Computed values

1. Ge₂CrMoTe₆, 2D form: HSE conduction band minimum below the vacuum level 4.58 eV
2. Ge2As2Te5 [P-3m1], neutral Te vacancy (next to 3 As), 36-atom cell: rVV10 (remark: doubtful: the moment doesn't fit the electron count, so bands are partly filled on this k-mesh) total magnetization of the cell 1.556 μ_B, largest local magnetic moment (spin contribution) 0.158 μ_B
3. ordered Sc₀.₅In₀.₅N [R3̄m, rhombohedral], neutral scandium-on-indium antisite defect (Sc_In), pure-element reservoirs, 28-atom supercell: LDA (remark: doubtful: it includes the strain energy of another functional's geometry) E_f -4.63 eV
4. ferroelectric LiNbO3 [R3c], (11-20) surface, 5.1 Å film: r²SCAN+rVV10 ionisation energy 6.61 eV
5. SrCaPBr(1 1 0) surface [P4/mmm, tetragonal], d_slab = 12.3 Å: PBEsol+D3(BJ) computed energy band gap 0.43 eV
6. Ga3Al2P5 [R3m], (11-20) surface, 7.8 Å film: HSE conduction band minimum below the vacuum level 3.94 eV
7. ordered Hf₀.₅Ti₀.₅N [P4/mmm, tetragonal], substitutional selenium on the nitrogen site (Se_N) (next to 2 Hf and 4 Ti), 1 of 16 replaced: LAK density of electronic states g(E) within roughly 0.4 eV on either side of the Fermi level 0.390 states/eV per atom
8. FePd2Pt [Fmmm]: LDA computed energy band gap 0.00 eV
9. ordered W₀.₂₅Mo₀.₇₅SSe [P3m1, trigonal], neutral missing sulfur atom (v_S) (site 1 of 4), pure-element reservoirs, 36-atom supercell: MACE-MPA-0 (machine-learned potential) (remark: doubtful: it includes the strain energy of another functional's geometry) E_f 3.03 eV
10. ordered AlP₀.₇₅Sb₀.₂₅ [Amm2, orthorhombic], neutral missing phosphorus atom (v_P) (site 1 of 2), 32-atom supercell: r²SCAN mean radial displacement of the defect's first coordination shell (positive outward) -0.059 Å, maximum host-atom displacement Δr_max 0.794 Å
11. K₅AuAsP [P6₃mc, hexagonal]: GGA-PBEsol direction-averaged hole mass mh (harmonic mean) 2.550 m_0, E_mix (ref. K₅AuAs₂ and K₅AuP₂, both P63/mmc) -0.330 meV per atom
12. ordered In₀.₅Ga₀.₅AlO₃ [R3, rhombohedral], neutral missing gallium atom (v_Ga), pure-element reservoirs, 40-atom supercell: PBEsol+D3(BJ) (remark: doubtful: it includes the strain energy of another functional's geometry) E_f 9.25 eV
13. trirutile-type MgTa₂O₆: HSE06@PBE computed Eg^dir 4.705 eV; vs experimental value: band gap 4.28 eV (absorption edge in optical transmission)
14. CsSnI₂Br perovskite [P4/mmm, tetragonal]: r²SCAN direction-averaged hole mass mh (harmonic mean) 0.050 m_0
15. In2SeS [P3m1], sheet, 4 layers: PBE+D3(BJ) me* 0.17 m_0
16. HCdOCl [P63mc], Ag substituting for Cd, 1 in 8: GGA-PBEsol total magnetization of the cell 0.998 μ_B, largest local magnetic moment (spin contribution) 0.390 μ_B
17. SrAl₄ [I4/mmm, tetragonal], neutral missing strontium atom (v_Sr), 25-atom supercell: GGA-PBE density of electronic states g(E) within roughly 0.4 eV on either side of the Fermi level 0.285 states/eV per atom
18. α-GeSe [Pnma], sheet, 4 layers: rev-vdW-DF2 ionisation energy 4.72 eV; vs experimental value: GeSe (orthorhombic (GeS-type, Pnma)): ionisation energy 5.47 eV (photoemission)
19. Ga₃Al₃P₂As₄ [P3m1, trigonal], substitutional indium on the gallium site (In_Ga) (site 1 of 3), 1 of 9 replaced: GGA-PBE (remark: doubtful: it includes the strain energy of another functional's geometry) substitution energy 0.51 eV
20. SbBr₃ [C2/m, monoclinic]: PBE+D3 computed energy band gap 2.19 eV
21. ordered In₀.₇₅Ga₀.₂₅N [P3m1, trigonal], substitutional carbon on the nitrogen site (C_N) (site 2 of 4), 25% C-doped: r²SCAN (remark: doubtful) total magnetization of the cell 0.261 μ_B, largest local magnetic moment (spin contribution) 0.084 μ_B
22. FeCoB₂, (010)-oriented slab, slab thickness of about 8 Å, indexed in the ordered cell, Fe atoms nearest the surface replaced with Mn: RPBE WF 4.40 eV
23. Co2AgCu [P1]: LDA net magnetization 0.75 μB per atom
24. LaY₂ScO₆ [R3, rhombohedral]: GGA-PBE cell length a 5.818 Å, cell length c 14.81 Å
25. MnP-type PdGe [Pnma, orthorhombic], neutral interstitial boron atom (Bᵢ), 32-atom supercell, Ge-rich conditions: MACE-MPA-0 (machine-learned potential) E_f 2.02 eV
26. Si₂CGe [Cm, monoclinic], substitutional nitrogen on the carbon site (N_C) (site 1 of 2), 25% N-doped: PBE+D3(BJ) density of electronic states g(E) within roughly 0.4 eV on either side of the Fermi level 0.153 states/eV per atom
27. MnRh, (110)-oriented slab, thickness ≈ 8 Å, Re substituted for the outermost Mn: revPBE net magnetization 0.72 μB per atom
28. HfNbCN [R3m, rhombohedral], neutral missing hafnium atom (v_Hf), pure-element reservoirs, 28-atom supercell: GGA-PBE E_f 3.89 eV
29. CdCl₂ [R3̄m, rhombohedral], 2D form, 5L: LDA ionisation energy 8.09 eV
30. TaNb₂Co₈Ni [Pmm2, orthorhombic]: GGA-PBE largest local magnetic moment (spin contribution) 0.648 μ_B
31. TiMoS₂Te₂ [P6̄m2, hexagonal], substitutional phosphorus on the tellurium site (P_Te), 1 of 8 replaced: PBE+D3(BJ) density of electronic states g(E) within roughly 0.4 eV on either side of the Fermi level 0.636 states/eV per atom, degree of spin polarisation around EF 8.69 %, total magnetization of the cell 0.755 μ_B, largest local magnetic moment (spin contribution) 0.164 μ_B
32. SrCu2Sb2 [P4/nmm]: PET-OMat-S (machine-learned potential) average volume per atom 22.8 Å³/atom